Computed values

Sn3TeSe8 (R-3m) | BEEF-vdW | formation energy -0.2 eV/atom
Al8PAs7 (R3m) | DFT (PBEsol) | bulk modulus 74 GPa
Li2PbGeS4 (I-42m) | HSE06 hybrid DFT | calculated band gap 3.1 eV [expt.: band gap = 2.41 eV]
Sr3Lu4O9 (R3) | TASK | electron effective mass 0.46 m_e
BaAgBiTe3 (P2_1/m) | MS2 (remark: doubtful: it includes the strain energy of another functional's geometry) | formation energy -0.7 eV/atom
CaMgAu2 (P4/mmm), [100], [001] shear strain component = +3.6% | HISS | density of states within about 0.2 eV of the Fermi level 0.330 states/eV per atom | mean Fermi velocity 9.334 10⁵ m/s | energy relative to the unstrained cell 2.193 meV/atom | shear stress 0.951 GPa
LiLa2CuO2S2 (P-4m2), +0.8% biaxial strain in the (100) plane | DFT (PBEsol) | calculated smallest direct gap 1.997 eV
Au2HgGeTe4 (I-42m), +1% uniaxial strain along [100] | PET-MAD-S 1.6 (machine-learned potential) | lowest optical phonon at the zone centre (negative if imaginary) 10.79 cm⁻¹
NaLi4NBr2 (R-3m) | MACE-MPA-0 (machine-learned potential) | formation energy -1.0 eV/atom
Ba3SrAg4Se6 (Cm) | DFT (PBEsol) | volume 27 Å³/atom
LaYZn2In2 (P-3m1) | DFT (PBEsol) | bulk modulus 67 GPa
CaZn3SSe3 (P3m1) | optB88-vdW | electron effective mass 0.14 m_e
TaNb (Fd-3m) | DFT (PBEsol) | density of states within about 0.2 eV of the Fermi level 1.371 states/eV per atom | mean Fermi velocity 5.561 10⁵ m/s | shear modulus (Hill average) 57.37 GPa | Young's modulus (Hill average) 156.9 GPa | elastic constant C11 288.8 GPa | elastic constant C12 151.2 GPa
lithium indium disulfide (R-3m) | DFT-LDA | calculated smallest direct gap 1.675 eV [expt.: LiInS2 (orthorhombic, Pna21): band gap = 3.57 eV (direct)]
CaScPt2 (Amm2) | SevenNet-l3i5 (machine-learned potential) | volume 21 Å³/atom
HfTi2Al4 (I4/mmm) | r2SCAN+rVV10 | calculated band gap 0.0 eV
PdAu4Sn (C2/m), +1.5% biaxial strain in the (010) plane | SevenNet-l3i5 (machine-learned potential) (remark: without LO-TO splitting) | highest zone-center phonon 119 cm-1
zinc silicon nitride (R3m), biaxially strained by -1.5% in the (10-10) plane, cell otherwise fixed | ωB97X | calculated smallest direct gap 7.441 eV
CrFe2Ir9 (P-3m1) | HSE06 hybrid DFT | density of states within about 0.4 eV of the Fermi level 0.549 states/eV per atom | spin polarisation near the Fermi level 28.15 % | largest spin moment on one atom 3.688 μB
Al2S2ClBr (Cm), biaxial ε_∥ = +1.2%, (010) plane | rVV10 | lowest optical phonon at the zone centre (negative if imaginary) 50.31 cm⁻¹
wolframite-type nickel(II) molybdate (P2/c), ε_[100] = +2.4%, uniaxial | HSEsol (remark: not the ground state) | volume 10 Å³/atom
Sc2SnSe (R-3m), in the Sc2GeSe lattice | HSE12 (remark: without LO-TO splitting) | highest zone-center phonon 280 cm-1
Rb2AuBr (Cmcm) | r2SCAN+SOC | volume 39 Å³/atom
Hg5AuCu2 (I4/mmm) | MACE-MPA-0 (machine-learned potential) | volume 20 Å³/atom